First-principles data

As measured, Ni2Mo3O8 (P63mc) has a band gap of 1.7 eV (polar hexagonal A2Mo3O8 (kamiokite type), single crystal, optical transmittance). According to r²SCANh, hexagonal Ni2Mo3O8 (space group P6_3mc, hexagonal) (cell and ions relaxed in r2SCAN+U) has a calculated band gap of 2.47 eV.
According to HSE06+D3, tarapacaite (K2CrO4) has a calculated band gap of 4.67 eV.
As measured, KI (Fm-3m) has a band gap of 6.0 eV (rocksalt). According to HSE, B1 KI (geometry: r2SCAN-rVV10) has a calculated band gap of 5.03 eV.
According to CAM-B3LYP, hexagonal YAlO3 (space group P6_3/mmc, hexagonal) (based on the r2SCAN crystal structure) has a calculated band gap of 8.64 eV.
In experiments on ReSi1.75 (alloy, triclinic, P1), the band gap is 0.12 eV (298 K, indirect, optical measurements). At the HSEsol level, Re4Si7 (space group Cm) shows a calculated band gap of 0.35 eV.
At the PBE0 level, monoclinic NaBa2Cu3S5 (space group C2/m, monoclinic) (based on the r2SCAN crystal structure) shows a calculated band gap of 2.26 eV.
As measured, Cs3Sb2Cl9 (P321) has an optical gap of 2.86 eV (single crystal, 295 K, UV-vis absorption edge). According to r²SCANh, alpha-Cs3Sb2Cl9 (space group P321, trigonal) (geometry: r2SCAN-rVV10) has a calculated band gap of 2.95 eV.
Measurements on AgCd2GaS4 (Pmn21) find a band gap of 2.28 eV (single crystal, 297 K, optical absorption edge). At the r²SCAN+D3 level, orthorhombic AgCd2GaS4 (space group Pmn2_1, orthorhombic) shows a calculated band gap of 1.63 eV.
At the revTPSS level, hexagonal BaMnO3 (space group P6_3mc, hexagonal) shows a calculated band gap of 2.22 eV.
According to HSEsol, rhombohedral K2Mg(CO3)2 (space group R-3m, rhombohedral) has a calculated band gap of 6.19 eV.
When BaCuSF (P4/nmm) is measured, the band gap is 3.2 eV (optical measurement). At the mTASK level, tetragonal BaCuSF (space group P4/nmm, tetragonal) (based on the r2SCAN crystal structure) shows a calculated band gap of 2.61 eV.
According to r²SCAN+D4, ErBiW2O9 (space group Pnma) (remark: 4f levels left out) has a calculated band gap of 3.21 eV.
At the HSE level, rock salt BaTe (space group Fm-3m, cubic) shows a calculated band gap of 2.32 eV.
As measured, Tl2Hg3S4 (C2/c) has an optical gap of 2.05 eV (at an unstated temperature). According to optB88-vdW, Tl2Hg3S4 (space group C2/c) has a calculated band gap of 1.42 eV.
As measured, GaP (F-43m) has a band gap of 2.26 eV (cubic, 300 K). According to HSE06 with spin-orbit coupling, zinc blende GaP (based on the r2SCAN crystal structure) has a calculated band gap of 2.23 eV.
Experiment gives LaCuOTe (P4/nmm) a band gap of 2.3 eV (ZrCuSiAs type). At the mBJ level, LaCuOTe (space group P4/nmm) (on the r2SCAN structure) shows a calculated band gap of 1.46 eV.
In experiments on Ag2MoO4 (Fd-3m), the optical gap is 3.38 eV (the highest of five samples, the lowest being 3.30 eV, at an unstated temperature, by diffuse reflectance, on a powder). At the HSE06+D3 level, cubic Ag2MoO4 (space group Fd-3m, cubic) (remark: D3 may have made this false) shows a calculated band gap of 3.66 eV.
At the B3LYP level, K2Hg(CN)4 (space group Fd-3m) shows a calculated band gap of 7.73 eV.
Measurements on KTaO3 (Pm-3m) find a band gap of 3.5 eV (powder, diffuse reflectance). At the HSEsol level, cubic KTaO3 (space group Pm-3m, cubic) shows a calculated band gap of 3.55 eV.
At the HSE06+D3 level, cubic spinel ZnGa2O4 shows a calculated band gap of 4.55 eV.
As measured, Bi2Te3 (R-3m) has a band gap of 0.15 eV (0 K). According to HSEsol, tellurobismuthite (Bi2Te3) has a calculated band gap of 0.74 eV.
In experiments on Rh2O3 (R-3c), the optical gap is 1.22 eV (Rh2O3-I, corundum, indirect, weak transition near 830 nm, reflectance). At the HSE level, rhombohedral Rh2O3 (space group R-3c, rhombohedral) (based on the r2SCAN crystal structure) shows a calculated band gap of 2.53 eV.
According to r²SCAN+D4, RbClO3 (space group R3m) has a calculated band gap of 5.63 eV.
Measurements on Li2ZnSnSe4 (Pc) find a band gap of 2.0 eV (monoclinic). According to DFT-LDA, monoclinic Li2ZnSnSe4 (space group Pc, monoclinic) has a calculated band gap of 1.52 eV.
As measured, Zn3In2S6 (P3m1) has a band gap of 2.74 eV (powder, diffuse reflectance). At the BLYP level, trigonal Zn3In2S6 (space group P3m1, trigonal) shows a calculated band gap of 0.00 eV.
At the LAK level, layered LiCoO2 (space group R-3m, rhombohedral) shows a calculated band gap of 2.31 eV.
When YbAs (Fm-3m) is measured, the band gap is 0 eV (a metal, no gap). According to HISS, YbAs (space group Fm-3m) (on the r2SCAN structure) has a calculated band gap of 0.00 eV.
As measured, KBr (Fm-3m) has an optical gap of 6.7 eV (lowest absorption peak). At the HSE06 with spin-orbit coupling level, rock salt KBr (space group Fm-3m, cubic) (geometry: r2SCAN-rVV10) shows a calculated band gap of 5.51 eV.
According to HSEsol, Al2W3O12 (space group Pbcn) has a calculated band gap of 6.22 eV.
According to HSEsol, tetragonal FeSb2O4 (space group P4_2/mbc, tetragonal) has a calculated band gap of 1.69 eV.
In experiments on La2O2(SO4) (C2/c), the band gap is 5.3 eV (monoclinic). According to r²SCAN+D4, monoclinic La2O2(SO4) (space group C2/c, monoclinic) has a calculated band gap of 5.31 eV.
When K3NaSn3Se8 (tetragonal) is measured, the band gap is 2.2 eV. According to HISS, tetragonal K3NaSn3Se8 (space group P4/nbm, tetragonal) (geometry: r2SCAN-rVV10) has a calculated band gap of 2.77 eV.